At the PET-OMat-S (machine-learned potential) level, L12 ZrIr3 [Pm-3m] shows an aggregate compressional wave velocity V_P of 5.145 km s⁻¹, an isotropic aggregate V_S of 2.959 km s⁻¹ and a Debye temperature from elastic wave velocities of 390.5 K.
According to MACE-MPA-0 (machine-learned potential), Bi4PO4Cl [C2/m] has an E_form of -1.02 eV atom⁻¹.
At the LDA level, tungsten trioxide (WO3) [P4/nmm] ((001) biaxial strain, ε = -1.6%) shows a cell parameter a of 5.220 Å, a unit-cell edge length c of 3.929 Å, a D_calc of 7.190 g/cm³, a mean distance to the closest neighbouring atom of 1.812 Å, a shortest center-to-vertex distance in the W coordination polyhedron of 1.755 Å and a largest W–ligand distance in the first coordination shell of 2.174 Å. Measurements on unstrained WO3 (P21/c) find a density of 7.16 g/cm³ (specific gravity). Measurements on unstrained WO3 (α (tetragonal), P4/nmm) find a = 5.25, c = 3.915 Å (phase stable 720 to 900 C).
At the PBEsol level, magnesium zirconate (MgZrO3) [Pnma] shows a D_calc of 4.773 g/cm³, a mean distance to the closest neighbouring atom of 2.048 Å, a cell parameter a of 5.477 Å, a unit cell dimension b of 7.819 Å, a unit-cell edge length c of 5.315 Å and an average nearest-neighbor distance at the 3-coordinate Mg site of 2.042 Å.
According to PBEsol, a sheet of Nb2CO2 has a cell parameter a of 3.104 Å, a mean distance to the closest neighbouring atom of 2.102 Å, a thickness between the outermost atoms of 4.616 Å, a shortest center-to-vertex distance in the Nb coordination polyhedron of 2.082 Å and a largest Nb–ligand distance in the first coordination shell of 2.184 Å.
At the PBEsol level, MnP-type nickel monosilicide [Pnma] ((001) biaxial strain, ε = -1.6%) shows an average volume per atom of 11.6 Å^3/atom. In experiments on unstrained NiSi (Pnma), the volume is 12.15 Å³/atom (diffraction).
At the PBEsol level, AuAgSn2 [P3m1] shows an average volume per atom of 22.7 Å^3/atom.
According to PBE, LiBi2 [Cmcm] has a theoretical E_g of 0.00 eV.
According to SevenNet-0 (machine-learned potential), NdY2O4Cl [P4/mmm] has an average volume per atom of 18.0 Å^3/atom.
At the r2SCAN+rVV10 level, laffittite (AgHgAsS3) (remark: doubtful: it includes the strain energy of another functional's geometry) shows an E_form of -0.22 eV atom⁻¹.
According to PBE, SrNi2GaSi [I4mm] (in the BaNi2GaSi lattice) has a DOS within ~0.2 eV of E_F of 0.586 states/eV per atom.
According to PBEsol, cobalt aluminide (CoAl) [P213] ((111) biaxial strain, ε = +3.6%) has a cell parameter a of 4.613 Å, a D_calc of 5.829 g/cm³, a mean distance to the closest neighbouring atom of 2.395 Å, a shortest center-to-vertex distance in the Al coordination polyhedron of 2.346 Å, a largest Al–ligand distance in the first coordination shell of 2.933 Å and an ε_zz (z normal to the (111) plane) of -2.822 %. In experiments on unstrained CoAl (Pm-3m), the density is 6.04 g/cm³.